Calculated properties

B4PAsSb2 [Pmm2] by PBEsol → volume 15 A^3/atom
BaSrSc2Te6 [Cm] by optB88-vdW → volume 38 A^3/atom
Ti4N3 [Cmmm] by optB88-vdW → volume 11 A^3/atom
IrSbP [P2_1/c], +1.5% biaxial strain parallel to (001) by r²SCAN+SOC → volume 19 A^3/atom
InGaAl2N4 [P-42m] by PBEsol → volume 12 A^3/atom
Ba2BiNbO6 [C2/m], -0.8% axial strain in the [001] direction by MACE-MPA-0+D3(BJ) (machine-learned potential) → volume 16 A^3/atom
La4HfZr3Ge4 [C2/m] by MACE-MPA-0 (machine-learned potential) → volume 26 A^3/atom
fluorite-type PtGa2, +2% axial strain in the [001] direction by r²SCAN → volume 17 A^3/atom [experimental value: unstrained PtGa2 (Fm-3m): volume 17.21 Å³/atom (diffraction)]
ordered In0.25Ga0.75Sb [Pmm2] by r²SCAN → volume 30 A^3/atom
V5Mo [P2/m] by PBEsol (remark: doubtful: it relaxed to a cell whose proportions differ from the given one's by over 8%) → volume 13 A^3/atom
Tl3GaO4Cl4 [Fmm2] by r²SCAN+D3(BJ) → volume 20 A^3/atom
Ca8N2Bi2TeSe [Amm2] by HSE06 → volume 26 A^3/atom
CaAlGaPo4 [I222] by HISS → volume 34 A^3/atom
K2Pb2S3 [C2/m] by PBEsol → volume 32 A^3/atom
LaTeF [P4/nmm] by LDA → volume 22 A^3/atom
rhombohedral LaFeO3, +1.2% biaxial strain parallel to (0001) by BEEF-vdW → volume 12 A^3/atom [experimental value: unstrained LaFeO3 (Pnma): volume 12.11 Å³/atom (diffraction)]
RbBrCl2 [R-3m] by PBE0 → volume 32 A^3/atom
In2GaAlP3Sb [Cm], -1% biaxial strain parallel to (001) by r²SCAN → volume 25 A^3/atom
CrMoNi8 [P4/m] by r²SCAN → volume 11 A^3/atom
GeSi5C6 [Pmm2] by HISS → volume 10 A^3/atom
AgNi2AlO4 [I-42m], +2.4% biaxial strain parallel to (110) by BEEF-vdW → volume 13 A^3/atom
ordered Sn0.75Si0.25O2 [Immm] by PET-OMAD-S (machine-learned potential) → volume 11 A^3/atom
WPd6Zn [P4/mmm] by MS-B86bl → volume 15 A^3/atom
La2AlSi2 [Immm] by HISS → volume 23 A^3/atom
Li2AgAuTiS4 [I222] by r²SCAN → volume 21 A^3/atom
Hf2Sn [I4/mmm] by HISS → volume 22 A^3/atom
SrCaMgS3 [C2/c] by MACE-MPA-0+D3(BJ) (machine-learned potential) → volume 22 A^3/atom
Al2Te5 [Cmc2_1] by HSE06+D3 → volume 33 A^3/atom
Mo3WS4Se4 [P1] by r²SCAN+D3(BJ) → volume 19 A^3/atom
Al2B [R-3m] by r²SCAN+D3(BJ) → volume 12 A^3/atom
Ba3PtAu2Sb3 [R32] by HSE03 → volume 31 A^3/atom
SrBi2ZrO6 [R3], under 2 GPa pressure by SevenNet-0 (machine-learned potential) → volume 16 A^3/atom